Compound & Space group & Case & Theory & Average volume per atom [Å³ per atom] & experimental value \\
\hline
SnWO5 & Pm & +2.25% biaxial strain in the (010) plane & DFT-PBE & 15 & - \\
Ge$_9$Si & No. 119 & (001) in-plane biaxial strain of +1.2% & DFT-PBEsol & 23 & - \\
zincblende hafnium monocarbide & - & - & PET-OMat-S+D3(BJ) (machine-learned potential) & 16 & - \\
Ag$_2$Te (silver(I) telluride) & No. 64 & - & DFT-PBEsol & 23 & Ag2Te (P21/c): volume 22.56 Å³/atom (297 K, diffraction) \\